First-principles data

We ran HSE06+D3(BJ) on the copper tin oxide CuSnO₂ in C2/m (biaxial ε_∥ = -3%, (010) plane) and found that its net spin moment is 0.0 μB/atom.
When Co (close-packed cubic, Fm-3m) is measured, the saturation moment per atom is 1.7 μB. We ran DFT (PBEsol) on beta-cobalt (parallel spins) and found that its net spin moment is 1.6 μB/atom.
We ran HSE06 hybrid DFT on MnFe3 in Pmma (+4.5% uniaxial strain along [100]) and found that its net spin moment is 2.9 μB/atom.
When CrHfPt₆ intermetallic in P4/mmm is calculated with rMS-RPBEl, the net spin moment is 0.4 μB/atom.
When the cesium manganese iron oxide CsMnFeO₆ in P3̄1m (constrained to the CsMnOsO₆ lattice) is calculated with DFT (PBEsol) (remark: doubtful), the net spin moment is 0.3 μB/atom.
Experimentally, YCo3 (R-3m) has a saturation moment per atom of 0.38 μB (crystalline, average Co moment). When YCo₃ intermetallic in R3̄m is calculated with r2SCAN meta-GGA, the net spin moment is 1.0 μB/atom.
We ran PBEsol+SOC on the strontium manganese antimonide SrMnSb₂ in P4/nmm and found that its net spin moment is 0.0 μB/atom.
We ran DFT (PBEsol) on CoAgAu₅ intermetallic in R3m (FM spin arrangement) and found that its net spin moment is 0.3 μB/atom.
When MnF3 in Pm-3m (spins alternating (111) planes) is calculated with OFR2, the net spin moment is 0.0 μB/atom.
When W5Mn3 in I4/mmm is calculated with DFT (PBEsol) (remark: doubtful), the net spin moment is 0.1 μB/atom.
We ran r2SCAN meta-GGA on FeIr₄AgGa₂ intermetallic in P4/mmm and found that its net spin moment is 0.5 μB/atom.
We ran TM on HfCo₈ intermetallic in I4/mmm (FM spin arrangement) and found that its net spin moment is 1.3 μB/atom.
We ran DFT (PBEsol) on Cr₄Fe intermetallic in I4/m and found that its net spin moment is 0.3 μB/atom.
We ran mBEEF on HfZr₃Co₄Pt₄In₄ in P4̄3m and found that its net spin moment is 0.5 μB/atom.
When the lithium iron arsenide Li₄FeAs₂ in Immm is calculated with vdW-DF2, the net spin moment is 0.4 μB/atom.
We ran DFT-LDA on Ni2Cu3 in Immm and found that its net spin moment is 0.0 μB/atom.
As measured, Fe3Sn2 (R-3m) has a net moment of 1.26 μB/atom (roughly, at 5 K, by magnetometry, on a single crystal). When Fe3Sn2 in R-3m (at 6 GPa) is calculated with mBEEF, the net spin moment is 1.3 μB/atom.
When TiCr2NbO8 in C222 is calculated with HSE06 hybrid DFT, the net spin moment is 0.4 μB/atom.
When the hafnium molybdenum tin selenide HfMoSn₂Se₈ in C2/m (biaxial ε_∥ = -0.75%, (010) plane) is calculated with r²SCAN+rVV10, the net spin moment is 0.2 μB/atom.
We ran r2SCAN meta-GGA on Fe₇Co intermetallic in Pmmm (constrained to the Fe₇Pt lattice) and found that its net spin moment is 2.6 μB/atom.
We ran DFT (PBEsol) on the strontium cobalt zinc oxide Sr₃CoZnO₆ in R3̄c (FM spin arrangement) and found that its net spin moment is 0.1 μB/atom.
When Fe5Co2Pt in R3m (+4.5% biaxial strain in the (0001) plane, other dimensions held) is calculated with HSE06 hybrid DFT, the net spin moment is 2.5 μB/atom.
When TiAu4Zn3 in I4/mmm is calculated with DFT (PBEsol) (remark: doubtful), the net spin moment is 0.1 μB/atom.
We ran DFT (PBEsol) on FeCoPt2 in P4/mmm (on the lattice of MoCoPt2) and found that its net spin moment is 1.4 μB/atom.